DFT results

α-ZrNCl (Pmmn, No. 59) by DFT (LDA) => volume 18.6 Å³/atom; vs experiment: ZrNCl (R-3m): volume 17.29 Å³/atom (diffraction)
Zr2PbCaO6 (I-42m, No. 121), with the lattice vectors of SrPbZr2O6 by DFT-PBE (remark: doubtful) => mean electron effective mass 0.49 m_e
Nb2Ti5C3N4 (R3m, No. 160) by DFT-PBE => density of states within about 0.4 eV of the Fermi level 0.350 states/eV per atom
BiScAl2O6 (R3) by DFT-PBEsol => volume 10.4 Å³/atom
MoAu7 (Fm-3m) by optB88-vdW (remark: doubtful: the run may have ended in a false, metastable or unconverged electronic or spin state) => net magnetic moment 0.00 μB/atom
Al5Nb (P6322, No. 182), +1.6% [0001] uniaxial strain, lateral dimensions fixed by DFT-PBE => energy relative to the unstrained cell 2.198 meV/atom, uniaxial stress, positive in tension 2.791 GPa
Ge2SbGaTe5 (P3m1, No. 156), (0001) in-plane biaxial strain of -1.2% by rev-vdW-DF2 => energy relative to the unstrained cell 1.848 meV/atom, mean in-plane stress, positive in tension -0.848 GPa
ordered Mg0.2Cd0.4Zn0.4S (R3m, No. 160) by MACE-MPA-0 (machine-learned potential) => bulk modulus 57 GPa
ordered GeSe0.5Te0.5 (Cm, No. 8), +1.5% strain applied along the [010] axis by DFT (r2SCAN) => calculated band gap 0.45 eV
ZnSnO2 (Imma) by SevenNet-0+D3(BJ) (machine-learned potential) => lowest optical phonon at the zone centre (negative if imaginary) 42.97 cm⁻¹
Ti4CN3 (R-3m), -1.5% biaxial strain in the (0001) plane by CHGNet 0.3.0 (machine-learned potential) => volume 9.6 Å³/atom
hexagonal La2O3 (P-3m1), +1.5% biaxial strain in the (0001) plane by r2SCANh+D4 => calculated band gap 4.91 eV; vs experiment: unstrained La2O3 (P-3m1): band gap 5.5 eV (optical edge)
MgLa2VO6 (R-3) by DFT (r2SCAN) => largest spin moment on one atom 0.950 μB
Sr4Mg3FeF16 (Cm) by PBE+U => largest spin moment on one atom 3.780 μB
WSeTe, two-dimensional structure by DFT-PBE => mean in-plane Young's modulus of the sheet 99.82 N/m
NiCoSi (P3m1, No. 156), with the lattice vectors of PtNiSi by DFT-PBE => resistivity times mean free path, ρλ (mean over directions) 13.21 10⁻¹⁶ Ω m², resistivity times mean free path, ρλ (in the basal plane) 12.68 10⁻¹⁶ Ω m², resistivity times mean free path, ρλ (along c) 14.39 10⁻¹⁶ Ω m²